First-principles data

When the (010) Mg2SnO4 surface [Pbam, orthorhombic] (4.9 Å slab) is calculated with PBE (remark: doubtful: it includes the strain energy of another functional's geometry), the surface energy is 1.18 J/m2. We ran PBEsol on Ru4Rh [P63/mmc, hexagonal] and found that its density of states within about 0.4 eV of the Fermi level is 0.973 states/eV per atom. When TiPd2Ag [Pmmn, orthorhombic] is calculated with EAM (force field), the volume is 16.3 Å³/atom. We ran r2SCAN on the (010) Na6ZnGe2 surface [C2/m, monoclinic] (10.4 Å slab) and found that its density of states within about 0.2 eV of the Fermi level is 0.198 states/eV per atom. As measured, bulk InGaS3 (P61) has a band gap of 2.73 eV (imaging spectroscopic ellipsometry). We ran PBE on the (10-10) InGaS3 surface [R32, rhombohedral] (3.7 Å slab) and found that its calculated smallest direct gap is 1.904 eV. When Y3AlIn2N6 [P3m1, trigonal] is calculated with PBE, the hole mass (harmonic mean over directions) is 2.308 m_e. We ran r2SCAN on V_Rb^{×} in antifluorite Rb2S [Fm-3m, cubic] (supercell size: 24 atoms) and found that its net spin moment of the cell is 0.999 μB and its largest spin moment on one atom is 0.096 μB. When V2NbN3 [P-62m] is calculated with PBEsol, the density of states within about 0.4 eV of the Fermi level is 0.268 states/eV per atom. We ran AM05 on Pb_Al (6-fold site) in Al4SnO8 [C2/m, monoclinic] (with 12.5% lead) and found that its calculated widest gap near the Fermi level is 1.508 eV and its calculated gap between filled and empty levels is 0.000 eV. We ran PBE on the (11-20) Ga2PSb surface [R3m, rhombohedral] (8.3 Å slab) and found that its calculated band gap is 0.93 eV. When CuBr (F-43m) is measured, the band gap is 3.08 eV (γ, cubic, direct, at low temperature). We ran r2SCAN on gamma-CuBr and found that its calculated band gap is 0.91 eV. We ran PBE on the (001) ZrTiO4 surface [I41/a, tetragonal] (5.2 Å slab) (remark: doubtful: it includes the strain energy of another functional's geometry) and found that its surface energy is 0.77 J/m2. We ran PBEsol on Br substituting for Se (site 2 of 3) in PtSeTe [Cm] (1 in 9) and found that its lattice constant a is 12.11 Å, its lattice constant b is 3.923 Å, its lattice constant c is 8.490 Å, its mean distance from the doped site to its 3 nearest neighbours is 2.707 Å and its change in volume per atom is 0.933 %. We ran LDA on a neutral Sb-on-Al antisite (next to 2 P and 2 Sb) in Al4P3Sb [Amm2] (32-atom cell) and found that its largest spin moment on one atom is 0.000 μB. When Si0.7Ge0.3 (alloy, amorphous) is measured, the optical gap is 1.55 eV (film, hydrogenated (a-Si1-xGex:H), glow discharge). When Ge3Si7 [Cm, monoclinic] is calculated with PBEsol (remark: doubtful: the k-points may have missed a band edge, or a crossing of bands), the calculated widest gap near the Fermi level is 0.561 eV and the calculated gap between filled and empty levels is 0.561 eV. When Ti2SiGe [P2/m, monoclinic] is calculated with r2SCAN (remark: doubtful: it includes the strain energy of another functional's geometry), the formation energy is -0.50 eV/atom. We ran PBEsol on a neutral K vacancy in K2TaNbO6 [P4/mmm] (30-atom cell) and found that its mean outward shift of the defect site's first shell of neighbours is 0.022 Å and its largest shift of a host atom is 0.086 Å. We ran r2SCAN on the (10-11) surface of W6Cr7 [R-3m] (4.1 Å film) (remark: doubtful) and found that its density of states within about 0.2 eV of the Fermi level is 1.197 states/eV per atom. We ran SevenNet-0 (machine-learned potential) on NbW2 [Fmmm] and found that its formation energy is -0.12 eV/atom. When the (001) B1 MgS surface (7.8 Å slab) is calculated with PBEsol, the surface energy is 0.51 J/m2. We ran SCAN on Hf6FeSb2 [P-62m, hexagonal] and found that its calculated band gap is 0.00 eV. When the (110) bcc Mo surface (4.4 Å slab) is calculated with PBEsol, the mean distance to the nearest neighbour is 2.532 Å, the distance between the film's outermost nuclei is 1.992 Å and the shortest distance between two atoms is 2.532 Å. Measurements on SiO2 (phase not stated) find a mean surface energy of 0.307 J/m² (silica). When a (110)-oriented surface of orthorhombic tridymite (SiO2) [C2221, orthorhombic] (4.4 Å slab) is calculated with MACE-MPA-0+D3(BJ) (machine-learned potential), the surface energy is 0.69 J/m2. When Co_Pd in IrPdGe [P4/nmm, tetragonal] (on 1 of 8 sublattice sites) is calculated with PBEsol, the substitution energy is 0.97 eV. When Ga2Al2N3As [Pm, monoclinic] is calculated with rSCAN, the density of states within about 0.4 eV of the Fermi level is 0.046 states/eV per atom. When a 2D sheet of HfZrSe2Te2 [C2/m, monoclinic] (layer number N = 1) is calculated with PBE+D3(BJ), the formation energy is -0.96 eV/atom. We ran PBE on a (110)-oriented surface of cubic diamond (C) (H-capped slab of thickness 6.3 Å) and found that its ionization potential is 3.32 eV. When Bi2TiAlO6 [I4mm] is calculated with PBEsol (remark: doubtful: the cell and its end members may not have kept one structure), the energy of mixing from BiAlO3 and BiTiO3 in the P4mm structure is 14.79 meV/atom. We ran LDA on the (0001) MoSn2 surface [P6222, hexagonal] (12.3 Å slab) and found that its work function is 4.47 eV. We ran r2SCAN on a film with its surfaces parallel to the (100) planes of PdNi5 (approximately 8 Å thick, {110} in cubic notation, with manganese replacing the outermost nickel) and found that its work function is 3.62 eV. When Cl_S in MoVS2Se2 [P-6m2, hexagonal] (with 12.5% chlorine) is calculated with PBE+D3(BJ) (remark: doubtful), the density of states within about 0.4 eV of the Fermi level is 0.400 states/eV per atom. When the (10-10) NiAs-type NiBi surface [P63/mmc, hexagonal] (14.5 Å slab) is calculated with PBE, the mean distance to the nearest neighbour is 2.650 Å, the distance between the film's outermost nuclei is 13.03 Å and the shortest distance between two atoms is 2.569 Å.